Calculated properties

[DFT-PBEsol] Hf3ZrO8 (P-42m): cell parameter a = 5.036 Å, c = 5.142 Å, crystal density = 9.610 g cm⁻³, mean nearest-neighbor separation = 2.057 Å, maximum first-shell Hf–neighbour separation r_max = 2.060 Å
[DFT-PBEsol] TiBr₃, ultrathin sheet, uniaxial strain of +1.5% parallel to the shortest primitive vector: cell parameter a = 6.315 Å, b-axis length = 10.90 Å, mean nearest-neighbor separation = 2.529 Å, separation of the outermost nuclei along the surface normal = 3.062 Å, minimum first-shell distance around Br = 2.511 Å, maximum first-shell Br–neighbour separation r_max = 2.581 Å
[DFT-PBE] SbVTe4, sheet: cell parameter a = 3.763 Å, b-axis length = 7.327 Å, mean nearest-neighbor separation = 2.768 Å, separation of the outermost nuclei along the surface normal = 3.435 Å, minimum first-shell distance around Te = 2.708 Å, maximum first-shell Te–neighbour separation r_max = 2.992 Å
[DFT-PBEsol] β′-MoO₃, biaxially strained by +1% in the (001) plane: cell parameter a = 7.328 Å, b-axis length = 7.726 Å, c = 10.73 Å, crystal density = 4.304 g cm⁻³, mean nearest-neighbor separation = 1.768 Å, minimum first-shell distance around O = 1.733 Å [measured: MoO3 (P21/c): a = 7.425 Å (neutron powder diffraction, on the paper's own axes); unstrained MoO3 (orthorhombic, Pnma): density 4.71 g/cm³]